Computed values

DFT-r2SCAN predicts that EuZnSbF [P4/nmm] has a density of states within about 0.2 eV of the Fermi level of 2.195 states/eV per atom, a spin polarisation near the Fermi level of 99.12 % and a largest spin moment on one atom of 6.562 μB.

mBEEF gives Cu$_5$Al$_4$ [I4/mmm, tetragonal] (-3% [100] uniaxial strain) a calculated band gap of 0.00 eV.

BEEF-vdW gives FrInCu2S2 [C2/m] an energy of formation of -0.53 eV per atom.

OFR2 gives IrPbTe4 [P2/m] (remark: doubtful: it includes the strain energy of another functional's geometry) an energy of formation of -0.22 eV per atom.

DFT-PBEsol predicts that CaAuF$_5$ [P-1, triclinic] (remark: doubtful) has a lattice constant b of 5.230 Å.

DFT-r2SCAN predicts that Hg$_4$SSe$_2$Te [P2/m, monoclinic] (lattice parameters set to Pb$_4$SSe$_2$Te values) has a mean distance to the nearest neighbour of 3.065 Å and a mean distance from the Hg site to its 6 nearest neighbours of 3.113 Å.

M06-SX gives TiBrI$_2$ [Ama2, orthorhombic] (+1% [010] uniaxial strain) a net moment of 0.25 μB per atom.

DFT-HSE06 gives TaWIr3Co3 [Amm2] (at 10 GPa) a volume of 13.2 Å³ per atom.

DFT-PBEsol gives K$_2$CaBr$_4$ [I4/mmm, tetragonal] (remark: without LO-TO splitting) a top optical phonon of 236 cm⁻¹.

SevenNet-0 (machine-learned potential) predicts that WN [I4$_1$md, tetragonal] has a volume of 10.4 Å³ per atom. Experiment gives WN (P-6m2) a volume of 10.23 Å³/atom (diffraction).

DFT-HSE06 predicts that Gd$_2$NBi [P4/nmm, tetragonal] has a net moment of 3.50 μB per atom.

DFT (LDA) gives ZrW2O8 [P-3m1] (remark: doubtful: it includes the strain energy of another functional's geometry) an energy of formation of -2.78 eV per atom.